Cs2Pb(NO3)2Cl2 (I41/amd): calculated and measured properties

Volume: calculated: DFT (r2SCAN) 20.6 Å³/atom | lab: 20.52 Å³/atom (298 K, diffraction)